Computed values

LiCsTeBr4Cl2 in C2, No. 5 by MGGAC → calculated energy band gap 3.2 eV
Cu2ZnO3 in Cmmm, No. 65 by GGA-PBEsol → electronic DOS in a window of about ±0.2 eV centered on the Fermi energy 0.361 states/eV per atom
CuPt7 in Fm-3m, No. 225, biaxially strained by +1% in the (001) plane by optB88-vdW → electronic DOS in a window of about ±0.2 eV centered on the Fermi energy 1.271 states/eV per atom
ZnAl2O4 spinel in Fd-3m, -1% uniaxial strain along [110] by GGA-PBEsol → cell volume per atom 9 Å3/atom; vs observed: unstrained ZnAl2O4 (Fd-3m): volume 9.44 Å³/atom (diffraction)
SnS2, sheet, +2% biaxial strain in its plane by PBEsol+D3(BJ) → calculated lowest direct bandgap 1.786 eV
AlRhRuTi in F-43m, No. 216, biaxially strained by +1.2% in the (110) plane by HSE (remark: doubtful) → calculated lowest direct bandgap 0.402 eV
AlGa2N3 in C222, No. 21 by M11 → calculated energy band gap 9.3 eV; vs observed: AlGa2N3 (alloy, P63mc): band gap 4.09 eV (film, photoluminescence peak)
Pb2ZnSnS4 in R-3m, on the lattice of Pb2CdSnS4 by evGW@r²SCAN → calculated energy band gap 0.6 eV
CuScOSe in R-3m, No. 166 by r²SCAN → cell volume per atom 15 Å3/atom
NiIr2Se4 in C2/m by SevenNet-l3i5 (machine-learned potential) (remark: without LO-TO splitting) → highest phonon wavenumber at q = 0 (without LO–TO splitting) 220 cm⁻¹
Rh3Mn2Ge in P-3m1, No. 164, under an applied pressure of 6 GPa by rVV10 → electronic DOS in a window of about ±0.2 eV centered on the Fermi energy 0.305 states/eV per atom, spin polarization near the Fermi level 65.80 %, largest local magnetic moment (spin contribution) 3.637 Bohr magnetons, MAE (positive for easy axis) 0.024 meV atom⁻¹, volumetric magnetocrystalline anisotropy Kmc (positive for easy axis, negative for easy plane) 0.278 MJ/m³, orbital moment of the most magnetic element 0.026 Bohr magnetons
Nb2Cs3S11 in C2/c, No. 15 by PET-OMAD-S (machine-learned potential) → ΔEf -0.9 eV atom⁻¹